First-principles data

compound; space group; case; theory; remark; top optical phonon [cm-1]; observed
beta-GaSe; P63/mmc; -0.75% biaxial strain in the (0001) plane; PBE+D3(BJ); without LO-TO splitting; 313; unstrained GaSe (hexagonal layered (beta), P63/mmc): highest zone-centre phonon 306.4 cm⁻¹ (single crystal, Raman scattering)
MnMgCl2Br2; No. 12; -; rVV10; without LO-TO splitting; 290; -
Ga6AlN2As5; No. 8; -; PET-OMAD-S (machine-learned potential); without LO-TO splitting; 621; -
ScAlN2; No. 123; -; DFT (PBEsol); without LO-TO splitting; 630; -
GaAlN2; No. 156; -; r2SCAN meta-GGA; without LO-TO splitting; 720; -
TiSnS4; No. 164; -0.8% biaxial strain in the (0001) plane; SevenNet-0+D3(BJ) (machine-learned potential); without LO-TO splitting; 346; -
BaNa2S2; P-3m1; -; r²SCAN+D3(BJ); without LO-TO splitting; 232; -
PdF2-type MgF2; -; -; DFT (PBE); without LO-TO splitting; 445; MgF2 (P42/mnm): highest zone-centre phonon 515 cm⁻¹ (polarized Raman scattering at room temperature)
Pt3Cu; No. 47; at 2.5 GPa; MEAM (force field); without LO-TO splitting; 192; -
vacancy-ordered double perovskite Cs2PtCl6; -; -0.5% uniaxial strain along [111]; DFT (PBEsol); without LO-TO splitting; 333; unstrained Cs2PtCl6 (Fm-3m): highest zone-centre phonon 335 cm⁻¹ (powder, Raman)
RuCo11; Pmm2; -; MACE-MPA-0 (machine-learned potential); without LO-TO splitting; 249; -
ZrTiN2; No. 123; -; DFT (PBEsol); without LO-TO splitting; 580; -
MgCuO2; No. 187; -; AM05; without LO-TO splitting; 526; -
CdZnSe2; No. 186; +1.5% biaxial strain in the (0001) plane; Stillinger-Weber (force field); without LO-TO splitting; 312; -
Ta2Nb3N5; P-6m2; -2.25% biaxial strain in the (0001) plane, other dimensions held; r2SCAN meta-GGA; without LO-TO splitting; 673; -
Al2PSb; No. 156; -; DFT (PBE); without LO-TO splitting; 402; -
L12 FeAu3; -; -; DFT (PBE); "not the ground state; without LO-TO splitting"; 152; -
tetragonal rutile SnO2; -; +1.6% biaxial strain in the (001) plane, other dimensions held; MACE-MPA-0 (machine-learned potential); without LO-TO splitting; 670; unstrained SnO2 (rutile (cassiterite), P42/mnm): highest zone-centre phonon 773 cm⁻¹ (Raman)
zinc-blende SiGe; No. 216; +1.5% biaxial strain in the (001) plane; SevenNet-0 (machine-learned potential); without LO-TO splitting; 330; Si0.5Ge0.5 (diamond-type random alloy, Fd-3m): highest zone-centre phonon 490 cm⁻¹ (film, 300 K, Raman scattering)
In2ClI; No. 123; -; DFT (PBE); without LO-TO splitting; 78; -
WS2; -; two-dimensional structure, +1% biaxial strain in its plane; revPBE; without LO-TO splitting; 417; -
4H-ZnS; P63mc; +3.6% biaxial strain in the (0001) plane; DFT (PBE); without LO-TO splitting; 315; unstrained ZnS (F-43m): highest zone-centre phonon 277 cm⁻¹ (Raman scattering at room temperature)
B3 AlP; -; -1.5% uniaxial strain along [110]; GFN1-xTB (tight binding); without LO-TO splitting; 378; unstrained AlP (F-43m): zone-centre TO phonon 54.6 meV (300 K)
CuScF4; No. 166; -; SevenNet-0 (machine-learned potential); without LO-TO splitting; 429; -
YSc2GaN4; No. 139; on the lattice of YSc2InN4; DFT (PBEsol); without LO-TO splitting; 494; -
Pb2HfTiO6; Amm2; -; MACE-MPA-0 (machine-learned potential); without LO-TO splitting; 686; -
In2PAs; No. 115; -; DFT-LDA; without LO-TO splitting; 307; -
TaAs; I41md; +1.6% biaxial strain in the (001) plane; DFT (PBE); without LO-TO splitting; 249; unstrained TaAs (non-centrosymmetric body-centred tetragonal, I41md): highest zone-centre phonon 260.9 cm⁻¹ (single crystal, 300 K, polarized Raman scattering)
Sr2ZrSnO6; No. 83; -; MACE-MPA-0+D3(BJ) (machine-learned potential); without LO-TO splitting; 724; -
NaSbTe2; No. 166; +3.6% uniaxial strain along [0001], other dimensions held; PBE+D3(BJ); "doubtful; without LO-TO splitting"; 247; -
AlBiO3; No. 148; -; MACE-MPA-0+D3(BJ) (machine-learned potential); without LO-TO splitting; 662; -
Ti3Hf2C2N3; No. 8; -; SevenNet-0 (machine-learned potential); without LO-TO splitting; 665; -